With HSE06, we obtain for NiHfW3O12 (nickel hafnium tungsten oxide) [P2_13] a calculated band gap of 5.19 eV.
Calculations on LaCu3S3 [R-3] with HSE06+D3 yield a calculated band gap of 2.11 eV.
With HSE06, we obtain for GaF3 (gallium fluoride) [P6_3/mmc] a calculated band gap of 7.49 eV. In experiments on GaF3 (R-3c), the band gap is 9.8 eV.
With r2SCAN, we obtain for Pb2TiO4 [P42/mbc] a calculated band gap of 2.14 eV.
With r2SCAN+rVV10, we obtain for Cs3Ga2AlTe6 (cesium gallium aluminum telluride) [C2/c] a calculated band gap of 1.76 eV.
Calculations on LaBiOS2 [Pmn2_1] with r2SCAN+D4 yield a calculated band gap of 1.12 eV. Experiment gives LaBiOS2 (P4/nmm) an optical gap of 1.0 eV (from a Tauc plot that assumes a direct transition, at an unstated temperature, by diffuse reflectance, on a powder).
With HSE06, we obtain for Sr6HfZr2Ge2SiO18 [P-3] a calculated band gap of 5.77 eV.
Calculations on LiCuGa2O4 (lithium copper gallium oxide) [Pc] with HSE06 yield a calculated band gap of 1.65 eV.
Calculations on Ti2SnO6 (titanium tin oxide) [P321] with HSE06 yield a calculated band gap of 3.81 eV.
With HSE06, we obtain for orthorhombic Zr3N4 a calculated band gap of 1.98 eV. As measured, it has a band gap of 1.8 eV (optical absorption).
With HSE06, we obtain for GdIn7TeSe19 [P1] a calculated band gap of 1.87 eV.
With HSE06, we obtain for LaTa3W2MoS12 [P3] a calculated band gap of 0.55 eV.